Crystal  Space group  Case  experimental value  Theory  Remark  Result
Ga2Al3P3As2  Imm2  -  -  DFT-PBE  -  cell parameter a 3.959 Å; length of lattice vector b 19.78 Å; c-axis length 5.594 Å
FeB-type zirconium monosilicide (010) surface  -  5.7 Å thick film  -  PET-OMat-S (machine-learned potential)  -  surface formation energy 1.8 J/m^2
silver chloride (10-10) surface  P63mc  10.9 Å thick film  bulk AgCl (Fm-3m): smallest direct gap 5.1 eV (roughly, at an unstated temperature, from the absorption edge)  HSE06@PBE  -  computed minimum direct energy gap 2.777 eV
NaLiNb2O6  R3  -  -  MACE-MPA-0 (machine-learned potential)  -  cell volume per atom 12 Å³/atom
tellurium-I  -  neutral F interstitial (F_{i}), 27-atom supercell, referenced to the pure elements  -  DFT-r2SCAN  doubtful: it includes the strain energy of another functional's geometry  E_form -1.5 eV
titanium orthosilicate (010) surface  Pmc21  15.3 Å thick film  -  DFT (LDA)  -  computed electronic band gap 2.9 eV
wurtzite CdSe  P63mc  (11-20) surface, 10.8 Å film  -  r2SCAN+D3(BJ)  doubtful: it includes the strain energy of another functional's geometry  surface formation energy 0.4 J/m^2
Si3GeC4  P-43m  Li incorporated on the Ge sublattice (Li_{Ge}), 1/4 substitution  -  r2SCAN+rVV10  doubtful: it includes the strain energy of another functional's geometry  energy of substitution 4.1 eV
CdI2-type hafnium disulfide  -  2D sheet, thickness of 2 layers  -  PBE0@PBE  -  ionisation energy 7.2 eV
TaSiC2  P3m1  In incorporated on the Ta sublattice (In_{Ta}) (site 1 of 2), (0001) biaxial strain ε∥ = +1.5% (ordered-cell indexing), 1 of 8 sublattice sites  -  DFT-PBE  -  cell parameter a 3.270 Å; c-axis length 10.98 Å; mean dopant-site bond length (CN = 4) 2.211 Å; change in average atomic volume 0.624 %
Pb3S2Se  P-3m1  -  -  PET-MAD-S 1.6 (machine-learned potential)  -  formation energy -0.7 eV atom⁻¹
Ag2BiO3  Pc  neutral O interstitial, 24-atom cell  -  DFT-PBEsol  -  maximum change in position of a host atom 0.869 Å
2H ε-gallium selenide  -  2D sheet, thickness of 2 layers  GaSe (P-6m2): ionisation energy 5.4 eV (ultraviolet photoemission in ultrahigh vacuum)  r2SCAN+D3(BJ)  -  ionisation energy 5.7 eV
Sc2Nb2AlGa3Sb4  Cm  -  -  DFT-PBE  doubtful: it includes the strain energy of another functional's geometry  formation energy -0.3 eV atom⁻¹
chalcopyrite InGaP2 (110) surface  -  6.0 Å thick film  bulk Ga0.5In0.5P (alloy, F-43m): band gap 1.98 eV  HSE06@PBE  -  computed minimum direct energy gap 1.432 eV
Mg3Cd  P63/mmc  (10-11) surface, 3.7 Å film  -  DFT (LDA)  -  vacuum work function 3.6 eV
PdPtS2 (110) surface  Pmm2  15.1 Å thick film  -  DFT-PBE  -  E_vac − E_CBM 5.2 eV
Mg4SSe2Te  Cm  neutral S-on-Te antisite defect (S_{Te}), 32-atom supercell, referenced to the pure elements  -  DFT-r2SCAN  -  E_form -1.2 eV
silica  Pna21  -  SiO2 (α-quartz): formation enthalpy -910.7 kJ/mol, or -3.146 eV/atom (298 K, assessed for consistency with phase equilibria)  DFT-PBE  -  formation energy -2.7 eV atom⁻¹
GaAlAsSb  Pm  -  -  PET-OMat-S+D3(BJ) (machine-learned potential)  -  bulk modulus B 58 GPa
AlGaPAs  Pmm2  -  -  DFT-PBEsol  -  cell parameter a 3.932 Å; length of lattice vector b 3.935 Å; c-axis length 5.560 Å
Na2TaNbO6  R3  -  -  DFT-PBEsol  -  cell volume per atom 12 Å³/atom
FeSi-type RuSi  P213  (001) surface, 4.7 Å film  -  DFT-PBEsol  -  vacuum work function 4.7 eV
In2BAs3  P3m1  Sn incorporated on the B sublattice (Sn_{B}), (0001) biaxial strain ε∥ = +3% (ordered-cell indexing), 1 of 4 sublattice sites  -  DFT-PBE  -  cell parameter a 4.190 Å